Computed values

compound, symmetry, theory, remark, theoretical bandgap [eV], experimental value
Pr2OS2, P21/c, HSE06, 4f levels left out, 3.2, -
potassium fluorotrioxochromate(VI), "P1, no. 1", HSE06, -, 4.3, -
BaIrO4, P-1, HSE06, -, 1.8, -
Dy2TeSe2, "Immm, no. 71", HSE06, 4f levels left out, 2.0, -
MgHgSn2P4, "I-4, no. 82", HSE06, -, 1.4, -
olivine magnesium manganese orthosilicate, -, HSE06, -, 4.5, -
gallium orthovanadate, "Cmcm, no. 63", r2SCAN, -, 3.6, -
LuGe2, "Cmcm, no. 63", r2SCAN, -, 0.0, "band gap 0 eV (ZrSi2 type, a metal, no gap)"
K4BeP2, "R-3m, no. 166", r2SCAN+rVV10, -, 1.5, -
RbAlF4, P-62m, HSE06, -, 9.6, -
TlPO4, Cmcm, HSE06, -, 2.6, -
As2Te2Se, "R-3m, no. 166", G0W0 with spin-orbit coupling, -, 0.5, "As2Te2Se (amorphous): optical gap 0.83 eV (298 K, glass; edge at 15% transmission, 0.178 cm thick (absorption about 8 cm-1), optical transmission)"
Ge3TeSe2, "P3m1, no. 156", r2SCANh, -, 0.8, -
Nb3Te2, "I4/mmm, no. 139", r2SCAN, -, 0.0, -
Mg3CdS4, "Pmn21, no. 31", DD-r2SCANH with spin-orbit coupling, -, 4.9, -
CePt3Si, "P4mm, no. 99", r2SCAN, -, 0.0, "band gap 0 eV (tetragonal P4mm, a metal, no gap)"
AgCuTiTe3, "C2/m, no. 12", HSE06, -, 0.5, -
NdB3O6, C2/c, HSE06, 4f levels left out, 7.4, -
SrCdF4, "I41/a, no. 88", HSE06, -, 6.4, -
rhombohedral BiAlO3, R3c, r2SCAN0, -, 5.3, -
CdZn3O4, "P3m1, no. 156", HSE06, -, 1.7, "CdZn3O4 (alloy, P63mc): band gap 2.46 eV (film, near-band-edge luminescence)"
TlBiP2Se6, "P21/c, no. 14", HSE06, -, 1.8, "band gap 1.27 eV (powder, 295 K, diffuse reflectance)"
VCo4Zn3, "P4/mmm, no. 123", r2SCAN, -, 0.0, -
HfZnAl2, "P4/mmm, no. 123", r2SCAN, -, 0.0, -
HgSi8S, "R3m, no. 160", HSE06, -, 1.3, -
Hg4Se3S, "P3221, no. 154", HSE06, -, 2.0, -
Mg3BiSb, "P3m1, no. 156", HSE06, -, 0.4, -
AsSeS, "C2/m, no. 12", r2SCAN+rVV10, -, 0.3, -
Sc2SiI2, "R-3m, no. 166", HSE06, -, 0.3, -
KGa3, I-4m2, r2SCAN, -, 0.4, -
tetragonal lanthanum orthovanadate, -, HSE06, -, 4.6, "LaVO4 (monoclinic monazite, P21/c): band gap 3.4 eV (powder, 300 K, diffuse reflectance)"
Cd3Zn2TeSe4, "Imm2, no. 44", r2SCAN+rVV10, -, 0.8, -